DFT results

compound, space group, case, functional, remark, volume [A^3/atom], expt.
Co3AgAl4, P3m1, -, rVV10, -, 14.0, -
LuNi2 Laves phase, Fd-3m, -, AM05, -, 14.1, volume 14.81 Å³/atom (diffraction)
Cu6ZnO8, Fm-3m, -0.5% uniaxial strain along [111], SevenNet-l3i5 (machine-learned potential), -, 12.6, -
PdTe2, P-3m1, -, r²SCAN+SOC, -, 25.3, "volume 23.90 Å³/atom (113 K, diffraction)"
ordered SnW0.5Mo0.5S4, P3m1, -1% uniaxial strain along [1-100], r²SCAN+D3(BJ), "doubtful: the cells may differ in a second way, such as a distortion that only some of them made, so their differences needn't come from the stated change", 20.1, -
hexagonal C40 TiSi2, -, -, HISS, -, 13.7, TiSi2 (Fddd): volume 14.14 Å³/atom (diffraction)
tetragonal TiIr, -, -0.8% uniaxial strain along [001], OFR2, -, 14.7, unstrained TiIr (P4/mmm): volume 14.74 Å³/atom (diffraction)
FeC6Ge2N6, P-3, at 2 GPa, r²SCAN+rVV10, "doubtful: the cells may differ in a second way, such as a distortion that only some of them made, so their differences needn't come from the stated change", 13.7, -
Sc3O, P6_322, -, PET-OMAD-S (machine-learned potential), -, 17.1, -
Ca4AgSnN2, Amm2, -, r²SCAN, -, 21.4, -
Cd6STe5, P3m1, -, r²SCAN, -, 33.6, -
LaCu2Ga, R-3m, -, AM05, -, 18.9, -
Y3CuS6, P-1, -, MACE-MPA-0 (machine-learned potential), -, 22.5, -
Hf3Ni4Zn2, C2/m, -, MACE-MPA-0 (machine-learned potential), -, 15.2, -
Eu3HgSTe3, R3m, -, PBEsol, -, 29.3, -
Na2Li2MgZnTe4, Cm, +2.4% uniaxial strain along [010], HSE06, -, 27.6, -